At the PBEsol level, Zn<sub>5</sub>CdS<sub>2</sub>Se<sub>4</sub> in P1, No. 1 shows a formation energy of -0.68 eV per atom. At the HSE06 level, Au<sub>8</sub>InSn<sub>2</sub> in C2/m, No. 12 ((001)-plane biaxial strain: -1.5%) shows a density of states within about 0.4 eV of the Fermi level of 0.278 states/eV per atom. According to r2SCAN, ordered Hf<sub>0.5</sub>Ti<sub>0.5</sub>ZrO in P1, No. 1 (P = 4.5 GPa) has a density of states within about 0.4 eV of the Fermi level of 0.317 states/eV per atom. According to r2SCAN+D3(BJ), C<sub>4</sub>HClN<sub>2</sub>S<sub>2</sub> in P2<sub>1</sub>/c, No. 14 (P = 1 GPa) has a longest distance from C to its first shell of neighbours of 1.444 Å and a change in volume of -7.591 %. According to HISS, Au<sub>3</sub>Bi<sub>3</sub>Te<sub>5</sub>Se in Cm, No. 8 (remark: doubtful: the cells may differ in a second way, such as a distortion that only some of them made, so their differences needn't come from the stated change) has a theoretical smallest direct gap of 1.142 eV. According to r2SCAN+D3(BJ), VTi<sub>2</sub>S<sub>2</sub>Se<sub>4</sub> in P3m1, No. 156 has a formation energy of -1.09 eV per atom. According to SevenNet-l3i5 (machine-learned potential), K2NaGeOF5 in I4mm has an elastic constant C44 of 23.04 GPa, a Poisson's ratio (Hill average) of 0.254, a longitudinal speed of sound in a polycrystal of 4.553 km/s, a transverse speed of sound in a polycrystal of 2.615 km/s and an elastic Debye temperature of 352.4 K. According to r2SCAN, SmSF in P4/nmm (remark: doubtful: it includes the strain energy of another functional's geometry) has a formation energy of -3.13 eV per atom. According to r2SCAN, ordered Sn<sub>0.5</sub>Ge<sub>0.5</sub>Si<sub>2</sub>N<sub>4</sub> in I-4, No. 82 has a hole mass (harmonic mean over directions) of 1.495 m_e, a shear modulus (Hill average) of 123.8 GPa, a Young's modulus (Hill average) of 316.1 GPa, an elastic constant C11 of 355.4 GPa and an elastic constant C12 of 183.4 GPa. At the HSE06+D3 level, Se<sub>2</sub>S in C2, No. 5 (remark: doubtful: it relaxed to a cell whose proportions differ from the given one's by over 8%) shows a bulk modulus of 11 GPa. At the mBJ level, CaZrNb<sub>2</sub>O<sub>8</sub> in I-4m2, No. 119 (sheared by +3% between the [110] and [001] axes) shows a theoretical band gap of 4.11 eV. At the r2SCAN level, ordered Ba<sub>2</sub>Sn<sub>0.75</sub>Ge<sub>0.25</sub>P<sub>2</sub> in P1, No. 1 ((001) plane strained biaxially by -2.4%, remaining dimensions unchanged) shows an electron effective mass of 0.52 electron masses. At the OFR2 level, MnCo2Al in Fm-3m shows a density of states within about 0.2 eV of the Fermi level of 0.500 states/eV per atom, a mean Fermi velocity of 1.784 10⁵ m/s, a spin polarisation near the Fermi level of 81.34 % and a largest spin moment on one atom of 2.672 μB. At the HSE06 level, ordered Hg<sub>0.4</sub>Cd<sub>0.6</sub>Se<sub>0.6</sub>Te<sub>0.4</sub> in Cm, No. 8 (cell parameters taken from Hg<sub>2</sub>Zn<sub>3</sub>Se<sub>3</sub>Te<sub>2</sub>) shows a theoretical band gap of 0.93 eV. At the r2SCAN level, Rh<sub>4</sub>NiCu<sub>5</sub> in P3m1, No. 156 ((0001)-plane biaxial strain: +1%) shows a density of states within about 0.2 eV of the Fermi level of 0.860 states/eV per atom, a spin polarisation near the Fermi level of -17.03 %, a largest spin moment on one atom of 0.836 μB, an energy relative to the unstrained cell of 3.230 meV/atom and a mean in-plane stress, positive in tension of 3.850 GPa. At the r2SCAN level, ordered LiCNSe<sub>0.5</sub>S<sub>0.5</sub> in Pm, No. 6 shows an electron effective mass of 1.40 electron masses. According to revTPSS, Mg<sub>2</sub>Y<sub>3</sub> in P4/mmm, No. 123 (P = 1.5 GPa) has a reflectance at 589 nm of 55.81 %, a refractive index at 589 nm of 2.715, an extinction coefficient at 589 nm of 3.282 and an extinction coefficient at 193 nm of 2.121. According to r2SCAN, Ag<sub>3</sub>AsO<sub>4</sub> in P-43n, No. 218 has a volume of 14.5 Å³ per atom. Experimentally, Ag3AsO4 (P-43n) has a volume of 14.31 Å³/atom (diffraction). At the PET-OMat-S (machine-learned potential) level, Nb<sub>3</sub>Ag in Pm-3n, No. 223 shows a formation energy of 0.20 eV per atom. At the r2SCAN level, TiRhCoCu in F-43m, No. 216 shows a bulk modulus of 182 GPa. According to PBEsol, ordered In<sub>0.2</sub>Al<sub>0.8</sub>Sb<sub>0.8</sub>As<sub>0.2</sub> in I-4, No. 82 has a lowest optical phonon at the zone centre (negative if imaginary) of 65.06 cm⁻¹. According to EAM (force field), Au<sub>9</sub>CuNi<sub>2</sub> in Cmmm, No. 65 has a lowest optical phonon at the zone centre (negative if imaginary) of 61.90 cm⁻¹. At the PBEsol level, ReCu<sub>2</sub>Zn in P4/mmm, No. 123 shows a bulk modulus of 197 GPa. According to PET-OMat-S (machine-learned potential), Rb<sub>3</sub>ErV<sub>2</sub>O<sub>8</sub> in P-3m1, No. 164 (remark: not the ground state) has a volume of 18.1 Å³ per atom. At the PBEsol level, PdCu<sub>2</sub>Cd<sub>2</sub> in R-3m, No. 166 shows a density of states within about 0.2 eV of the Fermi level of 0.305 states/eV per atom, an elastic constant C11 of 187.5 GPa, an elastic constant C12 of 107.2 GPa, an elastic constant C13 of 89.74 GPa, an elastic constant C33 of 171.4 GPa and an elastic constant C44 of 14.65 GPa. According to SevenNet-0 (machine-learned potential), Nb<sub>10</sub>FeCo in I4/mmm, No. 139 has a formation energy of 0.00 eV per atom. According to HSE06, PtSc<sub>2</sub>SnO<sub>6</sub> in R3, No. 146 has a density of states within about 0.2 eV of the Fermi level of 0.488 states/eV per atom. At the BEEF-vdW level, Ti<sub>3</sub>MoPd<sub>2</sub> in P-3m1, No. 164 (P = 16 GPa) shows a density of states within about 0.4 eV of the Fermi level of 0.983 states/eV per atom. At the PET-MAD-S 1.6 (machine-learned potential) level, MgCu<sub>2</sub>GeSe<sub>4</sub> in I-42m, No. 121 shows a bulk modulus of 59 GPa. According to HSE06, MgCd3S2Se2 in R3m (+3% biaxial strain in the (0001) plane) has a theoretical band gap of 1.12 eV. According to PBEsol, ordered In<sub>0.5</sub>Ga<sub>0.5</sub>P in P3m1, No. 156 has a theoretical band gap of 0.61 eV. Experimentally, In0.5Ga0.5P (alloy, F-43m) has a band gap of 1.9 eV (295 K). At the rev-vdW-DF2 level, V<sub>2</sub>S<sub>5</sub> in P2<sub>1</sub>/m, No. 11 ([010] axis strained uniaxially by +1%) shows a density of states within about 0.4 eV of the Fermi level of 0.270 states/eV per atom, an energy relative to the unstrained cell of 0.708 meV/atom and a uniaxial stress, positive in tension of 1.171 GPa.